CoSn in P213 | r2SCAN | theoretical energy band gap 0.00 eV; vs expt.: CoSn (P6/mmm): band gap = 0 eV (metallic, no gap)
Al2SiTe in I-42d | r2SCAN | mass density 3.29 g/cm^3 | energy relative to competing phases 37 meV per atom | cohesive energy 3.73 eV/atom
Tl2LaBr5 in Pnma | G₀W₀@HSE06 | smallest direct quasiparticle gap from G0W0 on top of HSE06 5.28 eV | excess of the smallest direct quasiparticle bandgap over the fundamental one in one-shot GW from HSE06 0.00 eV
CuC6H10O4N2·2H2O in P2_1 | HSE06 | theoretical min. direct gap 3.95 eV
Cu2Al2Te3S in C2 | r2SCAN | enthalpy of formation -0.53 eV/atom
AgAsSe(011) surface in Pnma | r2SCAN | γ_surf 0.31 J m-2
NaMo2(P2O7)2 in P1 | r2SCAN+U | cell volume per atom 13.1 Å^3/atom
Cr3Si-type Mo3Pt | r2SCAN+DMFT at 600 K with a fixed double counting | minimum of the magnetic-ion character at the VBM and at the CBM (DMFT, 0 if gapless or if the gap is set by a wide band) 0.00 %
MnOs3 in P6_3/mmc | r2SCAN | bulk modulus K 276 GPa
Li2SnCl6 in P-31m | r2SCAN+rVV10 | cell volume per atom 21.0 Å^3/atom
AuGa in Pnma | the RPA on the bulk modulus (on r2SCAN's orbitals) | RPA bulk modulus 106.6 GPa
MgCu4Sn-type LaMgNi4(100) surface, no spin | r2SCAN+rVV10 | γ_surf 1.67 J m-2
rock salt CaSe in Fm-3m | HSE06 | theoretical energy band gap 3.00 eV; vs expt.: band gap = 3.85 eV (NaCl structure, 2 K, indirect, X-Gamma)
monoclinic wolframite ScNbO4 | r2SCAN | enthalpy of formation -3.36 eV/atom
CdAlSbS(01-15) surface in R3m | r2SCAN+rVV10 (remark: may be polar) | γ_surf 0.79 J m-2
Ni6GaSn in P4/mmm | r2SCAN | bulk modulus K 193 GPa
Al2BiAs in I-42d | r2SCAN+rVV10 | G-modulus 34 GPa | Young's modulus E 86 GPa
Ba4SrO5 in I4/m | HSE06 | theoretical energy band gap 3.49 eV
PrMn2Si2 in I4/mmm | r2SCAN | bulk modulus K 90 GPa
Mg(BF4)F in C2/c | r2SCAN | enthalpy of formation -3.39 eV/atom
zinc-blende InP in F-43m | HSE06 | theoretical min. direct gap 1.35 eV; vs expt.: band gap = 1.34 eV (298 K)
half-Heusler TiNiSn in F-43m | the relaxation of a second structure type (r2SCAN) | change in DFT band gap on transformation to the ZrBeSi-type structure -0.54 eV | ΔV/V0 (original phase → ZrBeSi-type) -7.5 %
Al2VO5 in C2/c | r2SCAN+U | theoretical min. direct gap 1.69 eV
NaMnO2 in Pmmn | the RPA on the spins' coupling (on r2SCAN+U's orbitals) | RPA energy difference ΔE = E(AFM) − E(FM) -73 meV per magnetic atom